crystal	space group	case	theory	remark	result	experiment
Cs4GaI5	I4	-	DFT (r2SCAN)	without LO-TO splitting	highest-frequency Γ mode without LO–TO splitting 112 cm^-1	-
Rb4ZnAs2	R-3m	-	DFT (PBEsol)	-	formation energy from the elements -0.40 eV atom⁻¹	-
Pt2Te2ClF3	P1	-	rVV10	-	G_VRH 12.33 GPa; Young's modulus E in the Hill approximation 32.12 GPa; largest normal-mode wavenumber at the simulation cell's Brillouin-zone center 365.6 cm^-1; Poisson's ratio (Voigt–Reuss–Hill average) 0.302	-
SrPtSi3	I4mm	at 5 GPa	DFT (r2SCAN)	-	DOS near EF (about ±0.2 eV) 0.272 states/eV per atom	-
AgAs2F12	P-1	-	DFT (LDA)	-	DOS near EF (about ±0.4 eV) 0.224 states/eV per atom	-
RbBaSrO6I	R3	-	hybrid DFT (HSE06)	-	calculated smallest direct gap 4.024 eV	-
CaMg2Bi2	P-3m1	-	DFT (LDA)	-	cell volume per atom 28.6 A^3/atom	volume 29.57 Å³/atom (173 K, diffraction)
SrHfNb2O8	P-3m1	-	r²SCAN+D3(BJ)	-	electron band mass 0.99 m₀	-
Ti3S2Se4	P3m1	(0001)-plane biaxial strain: +0.5%	r²SCAN+D3(BJ)	-	wavenumber of the lowest-lying optical phonon at the Brillouin zone centre (negative if imaginary) 26.33 cm^-1	-
Rh2NiCu4	I4/mmm	keeping the Rh2NiZn4 lattice	DFT (r2SCAN)	-	average distance from each atom to its closest neighbor 2.525 Å; ⟨dNN⟩ (Cu site, 6-fold coordination) 2.525 Å	-
Sb4SeTe5	C2/m	-	SevenNet-0+D3(BJ) (machine-learned potential)	-	formation energy from the elements -0.18 eV atom⁻¹	-
Cs2RbMg3H9	R-3m	-	DFT (PBEsol)	-	wavenumber of the lowest-lying optical phonon at the Brillouin zone centre (negative if imaginary) 56.41 cm^-1	-